compound; space group; system; theory; remark; result; expt.
Ca2MgPbGe2; I-4; -; MACE-MPA-0 (machine-learned potential); -; mean atomic volume 28.4 Å³/atom; -
GaAl3O6; R3; -; GGA-PBEsol; -; electron band mass 0.37 m_0; -
Mo2SSe2Te; P3m1; -; PBE+D3(BJ); -; "unit-cell parameter a 3.298 Å; c-axis lattice parameter 12.79 Å; mass density 7.024 g cm⁻³; mean nearest-neighbour distance 2.521 Å; shortest S–neighbor distance in the first coordination shell 2.413 Å; longest S bond length in the first coordination shell 2.413 Å"; -
fcc Ir; Fm-3m; -; GGA-PBEsol; -; compression modulus 391 GPa; bulk modulus = 355 GPa (fcc, 300 K)
Mg2BiBr; R-3m; -; MACE-MPA-0 (machine-learned potential); -; mean atomic volume 27.9 Å³/atom; -
Ba2CrNiO6; P4/mmm; -; GGA-PBE; -; mean atomic volume 13.1 Å³/atom; -
Sn5C3Ge2; P3m1; -; optB88-vdW; -; formation energy per atom 0.62 eV atom⁻¹; -
Y2VCrO6; P4/mmm; -; GGA-PBE; -; "mass density 5.576 g cm⁻³; mean nearest-neighbour distance 2.060 Å; unit-cell parameter a 3.810 Å; c-axis lattice parameter 7.730 Å; mean bond length between the Y site and its 12 nearest neighbours 2.707 Å"; -
Ta4FeS8; F-43m; -; PET-OMat-S (machine-learned potential); -; formation energy per atom -0.90 eV atom⁻¹; -
Sn2C; P-3m1; -; GGA-PBE; -; "mass density 5.950 g cm⁻³; mean nearest-neighbour distance 2.413 Å; unit-cell parameter a 3.632 Å; c-axis lattice parameter 12.19 Å; avg. 1NN shell distance (Sn site) 3.206 Å"; -
Ga3AsSb2; I-4m2; +3% biaxial strain in the (001) plane, other dimensions held; GGA-PBEsol; -; average of the two in-plane principal stresses (tension taken as positive) 3.323 GPa; -
MoSeTe; P63mc; +0.8% biaxial strain in the (0001) plane; PBE+D3(BJ); -; lowest q = 0 optical phonon frequency ν_opt (minus sign if imaginary) 30.72 cm⁻¹; -
Be2Ge; Fm-3m; +0.75% biaxial strain in the (110) plane; MACE-MPA-0 (machine-learned potential); without LO-TO splitting; ω_max(Γ) 397 cm⁻¹; -
sphalerite zinc monoselenide; -; +2% biaxial strain in the (001) plane; GGA-PBEsol; without LO-TO splitting; ω_max(Γ) 204 cm⁻¹; unstrained ZnSe (zinc blende, F-43m): highest zone-centre phonon = 205 cm⁻¹ (powder, 300 K, Raman scattering)
CuS (copper(II) sulphide); P42/mmc; -3% uniaxial strain along [110]; r²SCAN; -; theoretical energy band gap 0.00 eV; -
rutile germanium(IV) oxide; -; -; GGA-PBE; -; "mass density 5.933 g cm⁻³; mean nearest-neighbour distance 1.900 Å; unit-cell parameter a 4.489 Å; c-axis lattice parameter 2.906 Å; minimum pair distance r_min around Ge sites 1.900 Å"; density = 6.279 g/cm³ (rutile structure, 298 K), a = 4.396 Å (298 K, X-ray powder diffraction)
Ni2PtPd; C2/m; -2% biaxial strain in the (001) plane; EAM (force field); -; mean atomic volume 12.7 Å³/atom; -
CsPbF3 (caesium lead fluoride); Pm-3m; on the lattice of CsCaF3; LDA; -; mh* (harmonic average over directions) 0.202 m_0; -
Al2Cu; P-3m1; -1% biaxial strain in the (0001) plane; r²SCAN; -; lowest q = 0 optical phonon frequency ν_opt (minus sign if imaginary) 162.4 cm⁻¹; -
perovskite potassium trifluoronickelate; -; -; LDA; -; maximum atom-resolved spin moment 1.433 μ_B; ordered moment = 1.9 μB (perovskite, for Ni, neutron diffraction)
β-gallium monosulfide; P63/mmc; -1.5% uniaxial strain along [1-100]; PBE+D3(BJ); without LO-TO splitting; ω_max(Γ) 363 cm⁻¹; unstrained GaS (hexagonal layered, P63/mmc): highest zone-centre phonon = 360 cm⁻¹ (300 K, Raman spectroscopy)
GaAl3P2As2; P3m1; -; optB88-vdW; -; mean atomic volume 22.2 Å³/atom; -
InAl2GaSe6; Cm; -; GGA-PBE; -; mean atomic volume 26.6 Å³/atom; -
SnSi3; R3m; -; PET-OMat-S (machine-learned potential); without LO-TO splitting; ω_max(Γ) 457 cm⁻¹; -
Ge3Si; P-3m1; -; Tersoff (force field); without LO-TO splitting; ω_max(Γ) 429 cm⁻¹; -
rutile tantalum(IV) oxide; -; -; GGA-PBE; doubtful: it includes the strain energy of another functional's geometry; formation energy per atom -2.55 eV atom⁻¹; -
GaAlSb2; P3m1; -; PET-MAD-S 1.6 (machine-learned potential); -; lowest q = 0 optical phonon frequency ν_opt (minus sign if imaginary) 40.55 cm⁻¹; -
PbCdSnTe4; R3m; -3% uniaxial strain along [0001]; rev-vdW-DF2; -; "unit-cell parameter a 4.476 Å; c-axis lattice parameter 37.83 Å; mass density 7.199 g cm⁻³; mean nearest-neighbour distance 3.062 Å; shortest Pb–neighbor distance in the first coordination shell 3.199 Å; longest Pb bond length in the first coordination shell 3.217 Å"; -
ReMoO6; P21/m; on the lattice of WMoO6; GGA-PBE; -; electronic density of states near the Fermi level (within about 0.4 eV) 0.225 states/eV per atom; -
ZrNbO4; P-4m2; -; SevenNet-0 (machine-learned potential); -; mean atomic volume 11.4 Å³/atom; -
AgInSn; Cm; -; r²SCAN; doubtful; Fermi-surface average of vF 10.74 10⁵ m/s; -
tetragonal caesium superoxide; -; -2% biaxial strain in the (001) plane; AM05; -; "electronic density of states near the Fermi level (within about 0.2 eV) 2.285 states/eV per atom; Fermi-surface average of vF 0.952 10⁵ m/s; ΔE vs. the undeformed cell 3.701 meV/atom; average of the two in-plane principal stresses (tension taken as positive) -1.031 GPa"; -